Calculated properties

Mg8Si3Ge (Pm-3m) / r²SCAN / calculated E$_{gap}$ 0.32 eV
InP (indium monophosphide), under 1.5 GPa / PW91 / m$_{e}$* 0.06 m_e; vs experiment: InP (F-43m) at ambient pressure: electron mass = 0.077 m_e (at Γ)
zircon lutetium vanadate / GGA-PBEsol / shear modulus (VRH average) 54.85 GPa / polycrystalline Young's modulus (Hill) 146.3 GPa / C$_{11}$ 268.3 GPa / C$_{12}$ 55.92 GPa / C$_{13}$ 92.71 GPa
hexagonal dilithium peroxide (P6$_{3}$/mmc), +1.5% biaxial strain parallel to (11-20) / GW (G0W0@PBE) / calculated E$_{g}$^dir 5.224 eV; vs experiment: unstrained LiO (P63/mmc): optical gap = 3.0 eV (powder, 295 K, UV/Vis diffuse reflectance)
NaCl-type lutetium monosulfide, +0.75% biaxial strain parallel to (001) / GGA-PBE / electronic DOS in a window of about ±0.2 eV centered on the Fermi energy 0.437 states/eV per atom / Fermi velocity averaged over the Fermi surface 8.857 10⁵ m/s / E$_{strained}$ − E$_{unstrained}$ 1.596 meV/atom / mean in-plane stress (negative in compression) 1.916 GPa
C1 Hf1 N1 Ta1 (P4/mmm) / PET-OMAD-S (machine-learned potential) / C$_{44}$ 100.6 GPa / isotropic Poisson ratio (VRH) 0.264 / longitudinal sound velocity v$_{l}$ (polycrystalline) 5.763 km/s / polycrystalline transverse sound velocity 3.263 km/s / θ$_{D}$^el 483.1 K
AlAs (aluminium arsenide), +1.6% [001] uniaxial strain / PET-OMAD-S (machine-learned potential) / E$_{strained}$ − E$_{unstrained}$ 1.246 meV/atom / uniaxial tensile stress (negative in compression) 1.098 GPa
beta-plumbous fluoride / LDA / softest optical mode frequency at q = 0 (negative if unstable) 121.4 1/cm
ordered Sr$_{0.5}$Ca$_{0.5}$WO$_{4}$ (I-4) / GGA-PBEsol / V/N 13.7 Å3/atom
Te2 Tl1 Y1 (R-3m), in the unit cell of KYTe$_{2}$ / PBE0@PBE / calculated E$_{g}$^dir 2.708 eV
Be1 Se1 Te1 Zn1 (P3m1), -1.5% biaxial strain parallel to (0001) / HSE06+D3(BJ) / calculated E$_{g}$^dir 2.474 eV
HfSiC2 (P3m1) / revPBE / calculated E$_{gap}$ 1.22 eV
CaF$_{2}$ (calcium difluoride) (Fm-3m) / GGA-PBE / m$_{e}$* 0.54 m_e
BN (boron nitride) (F-43m), -0.5% biaxial strain parallel to (111) / GGA-PBE / m$_{e}$* 0.38 m_e
Cu1 Ir1 (P4/mmm) / MACE-MPA-0 (machine-learned potential) / C$_{44}$ 110.7 GPa / isotropic Poisson ratio (VRH) 0.363 / longitudinal sound velocity v$_{l}$ (polycrystalline) 4.369 km/s / polycrystalline transverse sound velocity 2.027 km/s / θ$_{D}$^el 286.9 K
delafossite AgRhO$_{2}$ / MACE-MPA-0 (machine-learned potential) (remark: without LO-TO splitting) / highest-frequency Γ mode without LO–TO splitting 522 1/cm
B3 beryllium telluride / GW (G0W0@PBEsol) / calculated E$_{gap}$ 2.74 eV; vs experiment: band gap = 2.8 eV (zinc blende, 300 K, indirect, optical reflection)
ZnO (zinc monoxide) (F-43m) / r²SCAN / calculated E$_{gap}$ 1.13 eV; vs experiment: band gap = 3.27 eV (zinc blende)
ordered Ga$_{0.5}$Al$_{0.5}$Sb (P-4m2), +1.2% biaxial strain parallel to (001) / HSE06@PBE / calculated E$_{g}$^dir 0.909 eV
NaYS$_{2}$ (sodium yttrium sulfide) (R-3m) / SCAN / V/N 22.4 Å3/atom; vs experiment: volume = 22.49 Å³/atom (302 K, diffraction)
Hf2TaC3 (P-3m1) / GGA-PBEsol / basal-plane resistivity due to electron-phonon scattering at 300 K 18.31 micro-ohm cm / phonon-limited resistivity along the c axis at 300 K 16.65 micro-ohm cm / total EPC strength λ 0.446 / mean free path of electrons at 300 K 7.803 nm / softest optical mode frequency at q = 0 (negative if unstable) 107.1 1/cm
Al1 B1 P2 (P-4m2) / HSE06@PBE / calculated E$_{g}$^dir 1.464 eV
AuCuIn (F-43m) / GGA-PBEsol / formation enthalpy 0.02 eV atom⁻¹
γ-VH2 (Fm-3m), -1% biaxial strain in the (001) plane / PET-OMat-S (machine-learned potential) / E$_{strained}$ − E$_{unstrained}$ 1.006 meV/atom / mean in-plane stress (negative in compression) -2.596 GPa
L12 Ag$_{3}$Au (Pm-3m) / GGA-PBE / formation enthalpy -0.04 eV atom⁻¹
ordered TaAs$_{0.5}$P$_{0.5}$ (P-6m2) / PET-MAD-S 1.6 (machine-learned potential) / formation enthalpy -0.82 eV atom⁻¹
Al1 N3 Sc1 Y1 (P3m1) / GGA-PBEsol (remark: doubtful: the gap is so narrow that the bands may be inverted) / m$_{e}$* 0.27 m_e
wurtzite ZnS (P63mc), -1% biaxial strain in the (11-20) plane / rev-vdW-DF2 / harmonic average of the effective mass of holes over crystal directions 0.438 m_e; vs experiment: unstrained ZnS (P63mc): hole mass = 1.4 m_e (along c, top)
HgInO2 (P63/mmc) / r²SCAN / V/N 16.0 Å3/atom
diamond-cubic Ge (Fd-3m) / GGA-PBE / B$_{0}$ 60 GPa; vs experiment: bulk modulus = 75 GPa (diamond, 300 K)
ordered BeTe$_{0.75}$S$_{0.25}$ (P-43m) / GGA-PBE / calculated E$_{gap}$ 2.78 eV
cubic aluminum monophosphide / GGA-PBEsol / cell parameter a 5.471 angstrom / mass density 2.351 g/cm3 / average nearest-neighbor distance 2.369 angstrom; vs experiment: a = 5.42 Å (zinc blende), density = 2.4 g/cm³ (cubic, 300 K)